Simulation summary

[PBEsol] MgZnSe2 (Cm), -2.4% uniaxial strain along [001]: calculated smallest direct gap = 1.690 eV
[PET-OMat-S (machine-learned potential)] CuIn2O4 (#227): volume = 13.2 Å³ per atom [experimental value: CuIn2O4 (I4/mmm): volume = 13.51 Å³/atom (diffraction)]
[PET-MAD-S 1.6 (machine-learned potential)] smithsonite (ZnCO3) (R-3c): lowest optical phonon at the zone centre (negative if imaginary) = 144.0 cm⁻¹
[PBEsol] Ba2LaNbO6 (#123): density = 6.106 g/cm³, mean distance to the nearest neighbour = 2.262 Å, lattice constant a = 4.341 Å, lattice constant c = 8.694 Å, mean distance from the La site to its 6 nearest neighbours = 2.265 Å
[PBEsol] TaNbO5 (#31): formation energy = -2.83 eV per atom
[PBE] sinoite (Si2N2O), (001) in-plane biaxial strain of +1%, no out-of-plane cell relaxation: mean distance to the nearest neighbour = 1.683 Å, shortest distance from Si to its first shell of neighbours = 1.646 Å, longest distance from Si to its first shell of neighbours = 1.752 Å
[MACE-MPA-0 (machine-learned potential)] HfZr2NbO8 (#10) (remark: without LO-TO splitting): highest zone-center phonon frequency = 638 cm⁻¹
[rev-vdW-DF2] Sn2Ge3Se5 (#12), (001) biaxial strain, ε = -2%: energy relative to the unstrained cell = 7.008 meV/atom, mean in-plane stress, positive in tension = -2.248 GPa
[PBE] AgZn2InSe4 (#6), (001) biaxial strain, ε = -2.4%: calculated band gap = 0.00 eV
[HSE06] Pb2ZrSnO6 (#225): calculated smallest direct gap = 3.671 eV
[MACE-MPA-0 (machine-learned potential)] Cd2SSe (#166): volume = 22.3 Å³ per atom
[PBE] NbNiCu2 (#216): density of states within about 0.2 eV of the Fermi level = 0.930 states/eV per atom, mean Fermi velocity = 2.516 10⁵ m/s